## Sr3Co2O5(OH)2 (P-1)
r²SCAN+rVV10 results
density: 5.01 g/cm³
cohesive energy: 4.97 eV/atom

## orthorhombic Li2OsPtB2 (Fdd2, orthorhombic)
GGA-PBE results
density: 9.18 g/cm³
energy above competing phases: 10 meV/atom
cohesive energy: 5.32 eV/atom
states at Fermi level: 0.11 per eV per atom

## orthorhombic SrPbO3
DD-r²SCANH with spin-orbit coupling results
calculated band gap: 1.78 eV
experiment: band gap = 1.76 eV (optical)

## rhombohedral Sr3Mn2O8 (R-3m, rhombohedral)
r²SCAN+U results
largest atomic moment: 1.52 μB
magnetisation: 0.00 T
lead of parallel spins over the best other order: -4 meV per magnetic atom

## monoclinic C2H5SCl (P2_1, monoclinic)
r²SCAN+D4 results
energy of formation: -0.19 eV per atom

## FePO4 (P2)
r²SCAN results
calculated band gap: 2.49 eV

## triclinic LiMn5O6 (P-1, triclinic)
r²SCAN+U results
density: 5.05 g/cm³
energy above competing phases: 14 meV/atom
states at Fermi level: 0.08 per eV per atom

## trigonal ordered Cs1.5K0.5VO3F (P-3m1, trigonal)
r²SCAN+rVV10 results
shear modulus: 12 GPa
Young's modulus: 33 GPa

## monoclinic ordered GeSe0.5S0.5 (P2_1/m, monoclinic)
vdW-DF3-opt2 results
density: 4.83 g/cm³
energy above competing phases: 11 meV/atom

## stannite-type Cu2ZnSnSe4
r²SCAN results
net moment: 0.00 μB per atom

## TlAuS2 (Pmmm)
r²SCAN+rVV10 results
density: 7.89 g/cm³
cohesive energy: 3.29 eV/atom
states at Fermi level: 0.094 per eV per atom

## hexagonal SrEuSe2 (P6_3mc, hexagonal)
r²SCAN+U, with Eu²⁺ and U = 5 eV results
position of the lowest empty 4f level by r2SCAN+U: 9.8 eV
position of the highest filled 4f level by r2SCAN+U: -0.5 eV

## VNi2Sb2 (I-42d)
r²SCAN+rVV10 results
net moment: 0.00 μB per atom

## monoclinic LiAuSe4 (P2_1/m, monoclinic)
HSE results
calculated least direct gap: 1.55 eV

## monoclinic LiLuO2 (P2_1/c, monoclinic), compare: structure
PBEsol against the same structure results
energy in PBEsol above the lower structure in its try's report: 37 meV per atom

## trigonal YRh2O6 (P-31m, trigonal), double counting: following, kelvin: 600
PBEsol+DMFT at 600 K, paramagnetic results
paramagnet's gap by DMFT: 0.0 eV
mass enhancement by DMFT: 1.6
electronic heat capacity coefficient γ by DMFT, per formula unit: 66.5 mJ/(mol K²)
paramagnet's largest lasting local moment along one axis by DMFT: 0.6 μB
largest instantaneous local moment along one axis by DMFT: 1.51 μB

## TiCuSi (Pnma)
GGA-PBE results
calculated band gap: 0.00 eV

## rhombohedral RhTe8 (R-3, rhombohedral)
r²SCAN+rVV10 results
net moment: 0.00 μB per atom

## NaF (I4/mcm)
GGA-PBE results
net moment: 0.00 μB per atom

## orthorhombic MgPtAu4 (Cmmm, orthorhombic)
r²SCAN results
bulk modulus: 151 GPa

## cubic CsSrCl3 (Pm-3m)
r²SCAN results
bulk modulus: 23 GPa

## Sr(OH)2·2H2O (Cm)
r²SCAN+rVV10 results
energy of formation: -1.47 eV per atom

## orthorhombic CoBrCl (Pmm2, orthorhombic)
GGA-PBE results
largest atomic moment: 2.25 μB
magnetisation: 0.00 T
lead of parallel spins over the best other order: -58 meV per magnetic atom

## BeB12C2 (R-3m)
r²SCAN results
energy of formation: -0.05 eV per atom